First-principles data

r²SCAN+rVV10 run on Nb4SbS8 in Pmma finished: formation energy = -1.16 eV/atom
r²SCAN+rVV10 run on SnCdSb2 in I-42d finished: formation energy = -0.05 eV/atom
r²SCAN+U run on tetragonal Rh2CuO4 finished: formation energy = -0.93 eV/atom
r²SCAN+rVV10 run on SnNb2O5 in Pc finished: formation energy = -2.51 eV/atom
HSEsol run on Mg2BaP2 in Pnma finished: formation energy = -1.04 eV/atom
r²SCAN+rVV10 run on phosphorus (P) in C2/m finished: formation energy = 0.16 eV/atom [lab value: P (red, triclinic): formation enthalpy -17.6 kJ/mol, or -0.182 eV/atom (298 K)]
r²SCAN+rVV10 run on BiOS in P4/nmm finished: formation energy = -0.67 eV/atom
r²SCAN+rVV10 run on TcMoBr7 in P-1 finished: formation energy = -0.65 eV/atom
r²SCAN+rVV10 run on NiMo5P2 in Fmmm finished: formation energy = -0.27 eV/atom
r2SCAN run on Pt2NiScLa2C4 in P21/c finished: formation energy = -0.57 eV/atom
r2SCAN run on Ca3Fe2B4C4As2 in C2 finished: formation energy = -0.50 eV/atom
PBEsol run on Cr2La3N6 in I4/mmm finished: formation energy = -1.17 eV/atom
r2SCAN run on SnAg6Co in P31m finished: formation energy = 0.04 eV/atom
r2SCAN run on Al2FeMg in Cmcm finished: formation energy = -0.01 eV/atom
r²SCAN+rVV10 run on NbAgSiS4 in Amm2 finished: formation energy = -0.82 eV/atom
r2SCAN run on Ba2C3 in C2/m finished: formation energy = -0.14 eV/atom
r²SCAN+U run on trivanadium pentoxide (V3O5) in Cc finished: formation energy = -2.52 eV/atom [lab value: V3O5 (P2/c): formation enthalpy -1979 kJ/mol (powder, 298.15 K, combustion calorimetry)]
r²SCAN+D4 run on sulphur (S) in P3121 finished: formation energy = 0.04 eV/atom [lab value: S (monoclinic, P21/c): formation enthalpy 0.3 kJ/mol (relative to orthorhombic S)]
r²SCAN+rVV10 run on PdBiLaS5 in Pmc21 finished: formation energy = -1.01 eV/atom
r²SCAN+U run on Fe23O33 in C2/m finished: formation energy = -1.64 eV/atom
r2SCAN run on Ga2Zn2O5 in C2/m finished: formation energy = -1.84 eV/atom
r²SCAN+rVV10 run on TiSiOF6 in P21 finished: formation energy = -3.47 eV/atom
r2SCAN run on Al3IrMo in Fm-3m finished: formation energy = -0.52 eV/atom
HSE06+D3 run on CuLaSiTe4 in Cc finished: formation energy = -0.72 eV/atom
r2SCAN run on AgZr2Si in I4/mmm finished: formation energy = -0.32 eV/atom
r2SCAN run on VTiN2 in C2/c finished: formation energy = -1.62 eV/atom
r2SCAN run on PdScB in Cmcm finished: formation energy = -0.83 eV/atom
r2SCAN run on Al2Fe3Ag3O3F12 in R32 finished: formation energy = -2.43 eV/atom
r2SCAN run on W2CuSn in P21/m finished: formation energy = 0.09 eV/atom
r2SCAN run on MgGeO2 in Pca21, spin-unpolarized finished: formation energy = -2.00 eV/atom
r2SCAN run on Y4B3 in P21/c finished: formation energy = -0.38 eV/atom
r2SCAN run on zinc diiodide (ZnI2) in I-42d finished: formation energy = -0.71 eV/atom [lab value: ZnI2 (tetragonal, I41/acd): formation enthalpy -212 kJ/mol]